Simulation summary

Ga3AlO6 (space group Cm) / MACE-MPA-0 (machine-learned potential) / volume: 10.7 Å³/atom
Zn2InAl3O8 (space group Cm), under uniaxial strain of +2% in the [100] direction / PBEsol+D3(BJ) / volume: 10.5 Å³/atom
Sc2O3 (scandium oxide) (space group R-3c), under an applied pressure of 6 GPa / rigid-ion Morse (force field) / volume: 11.4 Å³/atom; vs measured: Sc2O3 (Ia-3) at ambient pressure: volume 11.92 Å³/atom (diffraction)
Pt2Al9 (space group P21/c), +1.5% biaxial strain in the (001) plane / GGA-PBEsol / volume: 16.6 Å³/atom
CuZr (space group Cm), under uniaxial strain of +2.4% in the [100] direction / GGA-PBEsol / volume: 17.0 Å³/atom
SiGe (space group P3m1), biaxial ε∥ = -0.8%, (0001) plane / Tersoff (force field) / volume: 21.0 Å³/atom
hexagonal diamond Sn (space group P63/mmc) / GFN1-xTB (tight binding) / volume: 34.5 Å³/atom; vs measured: Sn (I41/amd): volume 27.06 Å³/atom (298 K, diffraction)
Hf2Mo3SiCN3 (space group Imm2) / PET-MAD-S 1.6 (machine-learned potential) / volume: 12.9 Å³/atom